First-principles data

r2SCAN gives a rhombohedral Ni3CoO6(0001) slab (space group R3) (slab: large) a fluorine adsorption energy calculated with the r²SCAN functional of 0.59 eV.
r2SCAN predicts that triclinic Na2LaNiAl21O35 (space group P-1) has a B0 of 174 GPa.
PBEsol gives orthorhombic HfTiNbC3 (space group Imm2) a total magnetic moment per atom of 0.00 Bohr magnetons per atom.
r2SCAN predicts that KGa2TiSbO8 (space group P42/m) has a ⟨γ⟩_Wulff of 0.70 J m⁻², a fraction of the Wulff shape covered by the predominant {hkl} family of 76 %, a flatness of the Wulff construction of 1, a crystal elongation from the Wulff construction of 2.23, a Wulff crystal sphericity of 0.81 and a ΔEf (5 nm particle) of -2.161 eV atom⁻¹.
r2SCAN predicts that tetragonal LuO(OH) (space group I4/m) has a total magnetic moment per atom of 0.00 Bohr magnetons per atom.
Experiment gives Li4MoO5 (P-1) a volume of 8.91 Å³/atom (diffraction). r2SCAN+U predicts that Li4MoO5 (space group I4) has a volume per atom of 8.9 Å³/atom.
In the lab, NbTe2 (hexagonal) shows a density of 7.6 g/cm³ (298 K). r2SCAN+rVV10 gives 2H-NbTe2 (space group P6_3/mmc) a ρ_calc of 7.02 g/cm3, an energy above the lowest-energy combination of other phases of -48 meV per atom, a cohesive energy (E_coh) of 4.47 eV atom⁻¹ and a DOS at EF of 0.47 per eV per atom.
r2SCAN predicts that rhombohedral AgBi2Te4 (space group R-3m) has a formation energy from the elements of -0.16 eV atom⁻¹.
r2SCAN predicts that the (101) surface of SrLaRu2O6 (space group Pmn21) has a surface energy γ of 1.43 J m⁻².
r2SCAN predicts that tetragonal K3Sr2Ca2Bi3F20 (space group I4_1/amd) has a total magnetic moment per atom of 0.00 Bohr magnetons per atom.
r2SCAN predicts that monoclinic ScInAl2O6 (space group P2_1/m) has an ε∞ (r2SCAN) of 4.04.
r2SCAN gives KScF4 (space group Cmcm) a total magnetic moment per atom of 0.00 Bohr magnetons per atom.
r2SCAN predicts that hexagonal NaHf3N4 (space group P6_3/mmc) has a ρ_calc of 10.35 g/cm3, an energy above the lowest-energy combination of other phases of 50 meV per atom and a cohesive energy (E_coh) of 6.59 eV atom⁻¹.
r2SCANh gives triclinic Mg15BeSi16As24P8 (space group P1) a formation energy from the elements of -0.44 eV atom⁻¹.
r2SCAN+U predicts that gamma-Li3VO4 has a total magnetic moment per atom of 0.00 Bohr magnetons per atom.
HSE06 gives tetragonal CaCu2SiS4 (space group I-42m) a total magnetic moment per atom of 0.00 Bohr magnetons per atom.
r2SCAN gives monoclinic BeAl2Si34C36 (space group Cm) (spin-paired calculation) a formation energy from the elements of -0.25 eV atom⁻¹.
r2SCAN gives trigonal Y18Al13Zr18N27 (space group P-3m1) (spin-paired calculation) a volume per atom of 15.2 Å³/atom.
r2SCAN gives PdO2 (space group Pnnm) a B0 of 208 GPa.
r2SCAN+rVV10 gives GeSi3C4 (space group P63mc) a ρ_calc of 3.99 g/cm3, an energy above the lowest-energy combination of other phases of 88 meV per atom and a cohesive energy (E_coh) of 6.32 eV atom⁻¹.
a search for surface states (r2SCAN) gives wurtzite BeSe (space group P6_3mc) (remark: may differ on a face or cut of like energy) a calculated combined extension of occupied and unoccupied surface states into the gap of 0.29 eV, a calculated extent of occupied surface states into the band gap of 0.00 eV and a calculated band gap narrowing due to unoccupied surface states of 0.29 eV.
r2SCAN gives monoclinic Nb9O21(PO4) (space group C2) a ρ_calc of 4.48 g/cm3, an energy above the lowest-energy combination of other phases of -8 meV per atom and a cohesive energy (E_coh) of 6.64 eV atom⁻¹.
HSE06 predicts that monoclinic InGa2O3N (space group Cc) has a total magnetic moment per atom of 0.00 Bohr magnetons per atom.
r2SCAN predicts that an orthorhombic CsAlGeO4(100) slab (space group Pna2_1) has an E_vac − E_VBM of 5.70 eV.